With PBEsol, we obtain for rock-salt EuSe (space group Fm-3m) (remark: without LO-TO splitting) a top zone-centre optical mode of 150 cm-1. Measurements on EuSe (Fm-3m) find a zone-centre TO phonon of 134 cm⁻¹ (cubic, 2 K, IR measurement).
With PET-OMAD, harmonic, on a structure that the potential relaxed and DFT didn't, we obtain for stibnite antimony sulfide (space group Pnma) (remark: without LO-TO splitting) a top zone-centre optical mode of 318 cm-1.
With vdW-DF-cx, we obtain for xenotime thulium orthophosphate (remark: without LO-TO splitting) a top zone-centre optical mode of 1044 cm-1. When TmPO4 (I41/amd) is measured, the highest zone-centre phonon is 1065 cm⁻¹ (single crystal, 295 K, polarised Raman scattering).
Calculations on rhombohedral cadmium(II) chloride (space group R-3m) with r2SCANh (remark: without LO-TO splitting) yield a top zone-centre optical mode of 224 cm-1.
Calculations on orthorhombic YFeO3 (space group Pnma) with r2SCAN+D3 (remark: without LO-TO splitting) yield a top zone-centre optical mode of 633 cm-1.
With optB86b-vdW, we obtain for cubic boron nitride (space group F-43m) (remark: without LO-TO splitting) a top zone-centre optical mode of 1031 cm-1. Measurements on it find a highest zone-centre phonon of 1055 cm⁻¹ (zinc blende, UV Raman).
With r2SCAN, we obtain for rock-salt manganese monoxide (remark: without LO-TO splitting) a top zone-centre optical mode of 236 cm-1. Measurements on MnO (Fm-3m) find a highest zone-centre phonon of 267.8 cm⁻¹ (rock salt, paramagnetic, single crystal, 300 K, inelastic neutron scattering).
With vdW-DF2, we obtain for TbMnO3 (space group Pnma) (remark: without LO-TO splitting) a top zone-centre optical mode of 593 cm-1. Experimentally, it has a highest zone-centre phonon of 612.2 cm⁻¹ (powder, polarized micro-Raman at room temperature).